Computed values

* monoclinic C$_{2}$NbTa$_{2}$ (C2/c): r2SCAN average volume per atom 13.0 Å^3/atom
* tetragonal Au$_{2}$CuSbSe$_{4}$ (I$\bar{4}$): HSE06 E$_{f}$ -0.09 eV per atom
* tetragonal BCHf$_{2}$ (I4$_{1}$/amd): LAK average volume per atom 13.4 Å^3/atom
* cubic Cu$_{2}$YZr (Fm$\bar{3}$m): SevenNet-l3i5 (machine-learned potential) average volume per atom 19.1 Å^3/atom
* tetragonal Cu$_{3}$Pt (I4/mmm): PET-OMat-S (machine-learned potential) E$_{f}$ -0.13 eV per atom [observed: Cu3Pt (Pm-3m): formation enthalpy -43.19 kJ/mol (powder, direct synthesis calorimetry)]
* hexagonal Al$_{3}$PtSi$_{2}$Zr$_{3}$ (P$\bar{6}$2m): vdW-DF3-opt1 E$_{f}$ -0.81 eV per atom
* tetragonal ordered AlAs$_{0.8}$Sb$_{0.2}$ (I$\bar{4}$), +0.8% uniaxial deformation along [001]: r2SCAN lowest zone-center optical phonon frequency (negative if imaginary) 106.1 cm⁻¹, lattice thermal conductivity at 300 K, averaged over x, y and z 49.51 W/m·K, κ$_{lat}$ ⊥ c at 300 K 49.52 W/m·K, c-axis lattice thermal conductivity at 300 K 49.49 W/m·K, average κ$_{L}$ at 300 K (isotopically pure) 50.22 W/m·K
* BiSBr (P21/m), +1.6% biaxial strain in the (100) plane, other dimensions held: rVV10 strain energy 3.134 meV/atom, mean in-plane normal stress in the tension-positive convention 0.979 GPa
* tetragonal CsH$_{2}$NaPd (I4mm): LDA E$_{f}$ -0.25 eV per atom
* cubic BiRhS (P2$_{1}$3): PBEsol Γ-point frequency of the computational cell's topmost phonon branch 311.3 cm⁻¹
* tetragonal AlBe$_{2}$CuTe$_{4}$ (I$\bar{4}$2m), 4.5 GPa: HSE06 average volume per atom 23.3 Å^3/atom
* Rb2H2Te (C2/c), +1.6% biaxial strain in the (100) plane: mBEEF calculated E$_{g}$ (direct) 3.715 eV